First-principles data

bcc Ar (Im-3m) by HSE06+D3 => density 1.542 g/cm3, average nearest-neighbor distance ⟨d_NN⟩ 3.823 Å, lattice constant a 4.415 Å, minimum nearest-neighbour distance for Ar 3.823 Å [measured: Ar (solid, Fm-3m): density 1.77 g/cm³ (solid)]
Co4GaMn3 (P4/mmm) by DFT-r2SCAN => density 8.456 g/cm3, average nearest-neighbor distance ⟨d_NN⟩ 2.462 Å, lattice constant a 5.678 Å, cell length c 2.864 Å, mean distance d_avg of the 8 nearest atoms from the Ga site 2.474 Å
MoRu4V5 (P4/mmm) by DFT-r2SCAN => density 9.276 g/cm3, average nearest-neighbor distance ⟨d_NN⟩ 2.583 Å, lattice constant a 3.001 Å, cell length c 15.01 Å, mean distance d_avg of the 8 nearest atoms from the Mo site 2.591 Å
CdInLa (P6_3mc) by DFT-r2SCAN => density 7.204 g/cm3, average nearest-neighbor distance ⟨d_NN⟩ 3.059 Å, lattice constant a 4.963 Å, cell length c 7.911 Å, mean distance d_avg of the 10 nearest atoms from the Cd site 3.308 Å
AgAl5Cu4 (P4/mmm), +1.2% [110] uniaxial strain by DFT-r2SCAN => density 6.032 g/cm3, average nearest-neighbor distance ⟨d_NN⟩ 2.593 Å
BiP3Si2Zn2 (C2) by DFT-HSE06 => density 4.734 g/cm3, average nearest-neighbor distance ⟨d_NN⟩ 2.338 Å, lattice constant a 12.15 Å, unit-cell edge length b 5.575 Å, cell length c 5.660 Å, angle between the a and c axes of the conventional cell 116.5 °
ordered HgS0.5Te0.5 (Pmc2_1) by DFT-PBEsol => density 7.841 g/cm3, average nearest-neighbor distance ⟨d_NN⟩ 2.620 Å, lattice constant a 4.374 Å, unit-cell edge length b 7.566 Å, cell length c 7.177 Å, avg. 1NN shell distance (Hg site) 3.089 Å
Al6NiPt5 (Cmmm) by DFT-r2SCAN => density 11.82 g/cm3, average nearest-neighbor distance ⟨d_NN⟩ 2.583 Å, lattice constant a 4.290 Å, unit-cell edge length b 12.88 Å, cell length c 6.077 Å, mean distance d_avg of the 8 nearest atoms from the Pt site 2.639 Å
Ba2GaPd4Zn3 (P-4m2) by DFT-r2SCAN => density 7.600 g/cm3, average nearest-neighbor distance ⟨d_NN⟩ 2.738 Å, lattice constant a 4.520 Å, avg. 1NN shell distance (Pd site) 2.591 Å
La4O8Pt (Cmmm) by DFT-HSE06 => density 7.799 g/cm3, average nearest-neighbor distance ⟨d_NN⟩ 2.126 Å, lattice constant a 5.508 Å, unit-cell edge length b 12.62 Å, cell length c 5.385 Å, mean distance d_avg of the 6 nearest atoms from the Pt site 1.990 Å
Cu2ZnGeS4 (Ama2) by DFT-PBEsol => density 4.483 g/cm3, average nearest-neighbor distance ⟨d_NN⟩ 2.260 Å, lattice constant a 7.462 Å, unit-cell edge length b 7.452 Å, cell length c 10.48 Å [measured: Cu2ZnGeS4 (tetragonal): density 4.3561 g/cm³ (from lattice parameters, X-ray)]
CoGaU (P-62m) by DFT-PBEsol => density 12.91 g/cm3, average nearest-neighbor distance ⟨d_NN⟩ 2.580 Å, lattice constant a 6.427 Å, cell length c 3.955 Å, mean distance d_avg of the 9 nearest atoms from the Co site 2.640 Å [measured: density 11.96 g/cm³ (300 K), a = 6.693 Å (295 K)]
Ba3Br14SrZn3 (P31m) by DFT-r2SCAN => density 4.705 g/cm3, average nearest-neighbor distance ⟨d_NN⟩ 2.740 Å, lattice constant a 9.214 Å, cell length c 8.711 Å, avg. 1NN shell distance (Br site) 2.889 Å
MgHfO3 (P4mm) by DFT-r2SCAN => density 6.157 g/cm3, average nearest-neighbor distance ⟨d_NN⟩ 2.007 Å, lattice constant a 3.962 Å, cell length c 4.309 Å, mean distance d_avg of the 5 nearest atoms from the Hf site 2.015 Å
C5HfSi3W (P3m1) by DFT-r2SCAN => density 7.051 g/cm3, average nearest-neighbor distance ⟨d_NN⟩ 1.937 Å, lattice constant a 3.171 Å, cell length c 13.70 Å, mean distance d_avg of the 4 nearest atoms from the Hf site 2.117 Å
Al10Co2NbTaTi2 (I4/mmm) by DFT-r2SCAN => density 5.265 g/cm3, average nearest-neighbor distance ⟨d_NN⟩ 2.665 Å, lattice constant a 5.334 Å, cell length c 16.79 Å, mean distance d_avg of the 12 nearest atoms from the Co site 2.722 Å